Computed values

Ba5TbV4O15 (barium terbium vanadium oxide) in P1, #1
functional: PBE+U
ΔHf: -3.0 eV/atom

CdZr2NiIn intermetallic in Cmmm, #65
functional: PET-OMat-S (machine-learned potential)
ΔHf: -0.3 eV/atom

TiWN2 (titanium tungsten nitride) in P3m1, #156
functional: PBEsol
ΔHf: -0.9 eV/atom

Hf2ZrVSi4 (hafnium zirconium vanadium silicide) in Pmm2, #25
functional: PET-MAD-S 1.6 (machine-learned potential)
ΔHf: -0.4 eV/atom

Na6BiAs (sodium bismuth arsenide) in P4/mmm, #123
functional: r²SCAN
ΔHf: -0.5 eV/atom

sodium fluoride (NaF) in F-43m, #216
functional: PET-MAD-S 1.6 (machine-learned potential)
ΔHf: -2.8 eV/atom
experiment: NaF (rocksalt, Fm-3m): formation enthalpy -576.5 kJ/mol (298 K)

Al3SbAs2 in P3m1
functional: PBE
ΔHf: -0.3 eV/atom

Ce3ZrO8 (cerium zirconium oxide) in C2/c, #15
functional: r²SCAN
remark: doubtful: it includes the strain energy of another functional's geometry
ΔHf: -3.7 eV/atom

BAl5As6 in Pmm2, #25
functional: PBEsol
ΔHf: -0.3 eV/atom

Lu2GeSiO7 in Pm, #6
functional: BLYP
remark: doubtful: it includes the strain energy of another functional's geometry
ΔHf: -3.0 eV/atom

Sn2BiTaO6 (tin bismuth tantalum oxide) in Fm-3m, #225
functional: SevenNet-l3i5 (machine-learned potential)
ΔHf: -1.5 eV/atom

SrNbAsO6 in P312, #149
functional: SCAN
ΔHf: -2.5 eV/atom

chalcopyrite lithium selenogallate
functional: PBE
ΔHf: -0.9 eV/atom

In5PAs3Sb in R3m
functional: PBE+D3
remark: doubtful: it includes the strain energy of another functional's geometry
ΔHf: -0.2 eV/atom

Co2FeSi in Fm-3m
functional: PBE
ΔHf: -0.4 eV/atom
experiment: formation enthalpy -154 kJ/mol, or -0.398 eV/atom (powder, 298 K, high-temperature direct synthesis calorimetry)

HfPdS4 (hafnium palladium sulfide) in P2/m, #10
functional: LAK
remark: doubtful: it includes the strain energy of another functional's geometry
ΔHf: -1.0 eV/atom

AuB3P3 in Pm
functional: PET-OMAD-S (machine-learned potential)
ΔHf: 0.2 eV/atom

PbSnSbCl in Amm2, #38
functional: LDA
remark: doubtful: it includes the strain energy of another functional's geometry
ΔHf: -0.3 eV/atom

TiSn2SiO8 in P-1
functional: PBEsol
ΔHf: -2.3 eV/atom

Ni4Ag5Sn3 intermetallic in P3m1, #156
functional: vdW-DF2
ΔHf: 0.2 eV/atom

cubic perovskite AlBiO3 in Pm-3m, #221
functional: PBEsol
ΔHf: -2.1 eV/atom

La2CdS4 (lanthanum cadmium sulfide) in Fd-3m, #227
functional: optB88-vdW
ΔHf: -1.8 eV/atom

Cs3Ni2ZnF9 (cesium nickel zinc fluoride) in P6_3/mmc, #194
functional: PBE+U
ΔHf: -2.7 eV/atom

AgSn3 in Pm-3m
functional: PET-MAD-S 1.6 (machine-learned potential)
ΔHf: 0.2 eV/atom